First-principles data

DFT (PBEsol) gives CsTaOBrCl3 [P1, #1] a volume of 28.5 Å³/atom.
PBEsol+DMFT predicts that Mn2CoAl [F-43m] has a largest lasting moment of a d shell in the paramagnet of 3.165 μB and a largest instantaneous moment of a d shell of 3.420 μB.
DFT (PBEsol) gives intermetallic Pd2AuIn3 [P-3m1, #164] a density of states within about 0.2 eV of the Fermi level of 0.256 states/eV per atom.
DFT (PBEsol) predicts that Li2InAlSe3S [Cm, #8] has a formation energy of -0.98 eV/atom.
PET-OMat-S (machine-learned potential) predicts that PtSeTe [C2/m, #12] (remark: without LO-TO splitting) has a highest zone-center phonon of 203 cm-1.
r2SCAN+SOC predicts that the cerium cobalt germanide CeCoGe3 [I4mm, #107] (+1% uniaxial strain along [100], other dimensions held) has a theoretical band gap of 0.00 eV. In experiments on unstrained CeCoGe3 (I4mm), the band gap is 0 eV (a metal, no gap).
DFT (PBEsol) predicts that Y2Rh6BC [Fm-3m, #225] has a lowest optical phonon at the zone centre (negative if imaginary) of 102.8 cm⁻¹.
DFT-LDA gives CaSrICl3 [R3m] a hole mass (harmonic mean over directions) of 1.237 m_e.
HSE06 hybrid DFT gives Ti2CuZn [Cmmm] a theoretical band gap of 0.00 eV.
DFT-LDA predicts that intermetallic NbNi [P4/mmm, #123] has a formation energy of -0.18 eV/atom. In experiments on NbNi (phase not stated), the formation enthalpy is -45.2 kJ/mol.
SevenNet-l3i5 (machine-learned potential) gives the lanthanum copper germanide La2CuGe [Fm-3m, #225] a volume of 25.5 Å³/atom.
r2SCAN meta-GGA predicts that intermetallic W2IrCo [P4/mmm, #123] (on the lattice of W2IrRh) has a mean distance to the nearest neighbour of 2.711 Å and a mean distance from the Co site to its 12 nearest neighbours of 2.716 Å.
TASK gives intermetallic LiVCoAl [F-43m, #216] a hole mass (harmonic mean over directions) of 0.396 m_e.
DFT (PBEsol) predicts that Ti2N (dititanium nitride) [R-3m, #166] (on the lattice of Mo2N) (remark: without LO-TO splitting) has a highest zone-center phonon of 661 cm-1.
r2SCAN+SOC gives intermetallic Ta2W2Mo [C2/m, #12] a formation energy of -0.09 eV/atom.
DFT (PBEsol) gives the barium silver iodide BaAgI3 [C2/m, #12] an elastic Debye temperature of 118.5 K.